DFT results

LiSbO2 [No. 156], pressure: 2 GPa by PBE+D3(BJ) (remark: doubtful) → lattice constant c 4.547 Å, shortest bond length from Sb to its first coordination sphere 1.988 Å, maximum first-shell bond length around antimony 1.988 Å
Hf3Pt2Si3 [No. 63] by SevenNet-0 (machine-learned potential) (remark: without LO-TO splitting) → highest-frequency Γ mode without LO–TO splitting 435 cm-1
Hf3Ru2 [No. 176] by RPBE (remark: doubtful) → density of electronic states g(E) within roughly 0.2 eV on either side of the Fermi level 0.765 states/eV per atom
SnSi2Ge3 [Imm2], +1.2% biaxial strain in the (001) plane by PBE → theoretical band gap 0.17 eV
LiScS2 [No. 156], same cell size and shape as LiGaS2 by mBJ → theoretical band gap 2.20 eV
NbW [Cmmm] by MACE-MPA-0 (machine-learned potential) → K0 280 GPa
L12 Ni3Ga, same cell size and shape as Ni3Si by CHGNet 0.3.0 (machine-learned potential) → longitudinal wave speed cL in a polycrystal 5.840 km/s, polycrystalline transverse sound velocity 2.327 km/s, Debye temperature from elastic wave velocities 356.4 K
NiAs-type IrSn [P63/mmc], +3% uniaxial strain along [1-100] by PBE → density of electronic states g(E) within roughly 0.2 eV on either side of the Fermi level 0.433 states/eV per atom, average electron speed at the Fermi level 7.110 10⁵ m/s, energy relative to the unstrained structure 5.743 meV atom⁻¹, axial stress under uniaxial loading (tensile positive) 3.003 GPa
Ca6AuSiN2 [Fm-3m], on the lattice of Ca6SiGeN2 by PBEsol → K0 62 GPa
InBP2 [No. 160], same cell size and shape as GaBP2 by PBE+D3 → density of electronic states g(E) within roughly 0.2 eV on either side of the Fermi level 0.115 states/eV per atom
Ge2Bi2Te5 [No. 160], +2% (0001) biaxial strain, out-of-plane dimension fixed by rev-vdW-DF2 → ⟨dNN⟩ 3.013 Å, shortest bond length from Ge to its first coordination sphere 2.877 Å, maximum first-shell bond length around germanium 2.886 Å
Zr3As [No. 194] by r²SCAN → crystallographic density Dx 7.182 g cm⁻³, ⟨dNN⟩ 3.004 Å, cell length a 6.056 Å, lattice constant c 5.074 Å, average distance from the As site to its 12 nearest neighbors 3.049 Å
PtCu6 [No. 166], -3% isotropic strain within the (0001) plane by GFN1-xTB (tight binding) → volume per atom 14.1 Å3/atom
HfVTe4, free-standing 2D crystal by PBE → magnetization M 0.25 μB per atom
MoReSe4 [P-6m2] by PBE+D3(BJ) → crystallographic density Dx 8.566 g cm⁻³, ⟨dNN⟩ 2.525 Å, cell length a 3.257 Å, lattice constant c 12.62 Å, average distance from the Se site to its 3 nearest neighbors 2.525 Å
NaFeN [No. 186], -0.5% isotropic strain within the (10-10) plane by GW (G0W0@LDA) → theoretical Eg^dir 0.700 eV
Ag2CrO2F [No. 12] by PBE+U → heat of formation -1.51 eV per atom
CoPtNi [No. 44], +1.5% uniaxial deformation along [100] by PBE → density of electronic states g(E) within roughly 0.2 eV on either side of the Fermi level 0.939 states/eV per atom, average electron speed at the Fermi level 3.266 10⁵ m/s, spin polarization around the Fermi energy -62.94 %, maximum spin magnetic moment on a single atom 1.928 μB
Pt2Sn3 [No. 194] by SevenNet-0 (machine-learned potential) → volume per atom 22.4 Å3/atom; vs measured: volume 21.08 Å³/atom (diffraction)
SbB2N3 [No. 36] by PBE+D3(BJ) → theoretical band gap 0.00 eV
Mn2FePtNi4 [Pmm2], +3% biaxial strain in the (010) plane by MACE-MPA-0 (machine-learned potential) → energy relative to the unstrained structure 15.35 meV atom⁻¹, mean in-plane stress σ∥ (positive = tensile) 6.015 GPa
Sb [P4/mmm] by PET-MAD-S 1.6 (machine-learned potential) → volume per atom 29.3 Å3/atom; vs measured: Sb (R-3m): volume 29.99 Å³/atom (78 K, diffraction)
Ge [No. 206] by PBE → density of electronic states g(E) within roughly 0.2 eV on either side of the Fermi level 0.198 states/eV per atom
TaSbSe5 [No. 63] by SevenNet-l3i5 (machine-learned potential) → frequency of the lowest Γ-point optical mode (negative values denote imaginary frequencies) -87.50 cm-1